Simulation summary

With r²SCAN, we obtain for Na2ScAsS4 [P2/m] a cell volume per atom of 20.1 Å3/atom.
Calculations on TiNbNi2Zn2 [P-3m1] with HSEsol+SOC yield a cell volume per atom of 13.1 Å3/atom.
With HSE06, we obtain for CdZn2WAs4 [I-42m] a cell volume per atom of 24.3 Å3/atom.
With MACE-MPA-0 (machine-learned potential), we obtain for SrNiGe2 [R-3m] a cell volume per atom of 20.7 Å3/atom.
Calculations on WRu2Ni [P4/mmm] with PBEsol yield a cell volume per atom of 13.1 Å3/atom.
Calculations on Mn6Ga2SnSi3 [Cmmm] with r²SCAN (remark: doubtful: it relaxed to a cell whose proportions differ from the given one's by over 8%) yield a cell volume per atom of 13.7 Å3/atom.
Calculations on TiRuAl2 [F-43m] ((001) biaxial strain, ε = +1.2%) with r²SCAN yield a cell volume per atom of 14.4 Å3/atom.
With HSE06, we obtain for orthorhombic OsB2 [Pmmn] a cell volume per atom of 9.0 Å3/atom. As measured, OsB2 (Pmmn) has a volume of 9.18 Å³/atom (diffraction).
With r²SCAN, we obtain for SrInP [P3m1] a cell volume per atom of 28.6 Å3/atom.
With PET-OMat-S (machine-learned potential), we obtain for Li2BaCaBi2 [P-3m1] a cell volume per atom of 29.9 Å3/atom.
With rSCAN, we obtain for TiTa4NbC6 [P3m1] a cell volume per atom of 11.0 Å3/atom.
With r²SCAN, we obtain for Sc4Zr2Cr2ON [I4/mmm] (remark: doubtful) a cell volume per atom of 17.5 Å3/atom.
Calculations on Te4SbAs3I4 [Cm] with r2SCAN+D3(BJ) yield a cell volume per atom of 34.3 Å3/atom.
With WC, we obtain for Cd3ZnSe4 [I-42m] a cell volume per atom of 26.5 Å3/atom.
With r²SCAN, we obtain for Sc2HfN [Immm] a cell volume per atom of 18.1 Å3/atom.
With SevenNet-l3i5 (machine-learned potential), we obtain for SrLaPTe [R3m] a cell volume per atom of 32.4 Å3/atom.
Calculations on Ba3SrNb2O9 [P-3m1] with PBEsol yield a cell volume per atom of 15.5 Å3/atom. Measurements on Ba3SrNb2O9 (P63/mmc) find a volume of 16.33 Å³/atom (diffraction).
With LDA, we obtain for Al2Se5 [C2/m] (-1% uniaxial strain along [010]) a cell volume per atom of 23.5 Å3/atom.
Calculations on TiTaCu [P4/nmm] (at 6 GPa) with EAM (force field) yield a cell volume per atom of 15.4 Å3/atom.
Calculations on delafossite CuInO2 [R-3m] with SOGGA yield a cell volume per atom of 13.6 Å3/atom. In the lab, it shows a volume of 13.60 Å³/atom (diffraction).
With r2SCAN+SOC, we obtain for TaIr2Cu [I4/mmm] ((001) biaxial strain, ε = +1.6%) a cell volume per atom of 14.6 Å3/atom.
Calculations on LaCd2 [P6/mmm] with PET-OMAD-S (machine-learned potential) yield a cell volume per atom of 25.2 Å3/atom.
With AM05, we obtain for W2RuNi [Pmm2] (uniaxially strained by +1% along [001]) a cell volume per atom of 13.8 Å3/atom.
Calculations on Na4Se3S [P3m1] with SOGGA11-X yield a cell volume per atom of 25.1 Å3/atom.
Calculations on KScS2 [P-3m1] with PBEsol yield a cell volume per atom of 22.5 Å3/atom. When KScS2 (R-3m) is measured, the volume is 22.76 Å³/atom (292 K, diffraction).
With HISS, we obtain for La3CuGe3 [Imm2] a cell volume per atom of 25.0 Å3/atom.
Calculations on Ca2Co3Au [R-3m] ((10-10) biaxial strain, ε = -2%) with CHGNet 0.3.0 (machine-learned potential) yield a cell volume per atom of 16.8 Å3/atom.
With r²SCAN, we obtain for In2Ga3AlP2As4 [P1] a cell volume per atom of 23.6 Å3/atom.
Calculations on TiNbGeC [P63mc] with SG4 yield a cell volume per atom of 13.5 Å3/atom.
Calculations on 2H-WSe2 [P63/mmc] with LDA yield a cell volume per atom of 19.6 Å3/atom. In the lab, it shows a volume of 20.15 Å³/atom (diffraction).
Calculations on CaPd2AsP3 [Imm2] ((001) biaxial strain, ε = -1.2%) with PBEsol yield a cell volume per atom of 19.1 Å3/atom.
Calculations on K2Li4LaAcAs4 [C2/m] (+0.5% biaxial strain in the (001) plane) with PET-OMat-S+D3(BJ) (machine-learned potential) yield a cell volume per atom of 23.8 Å3/atom.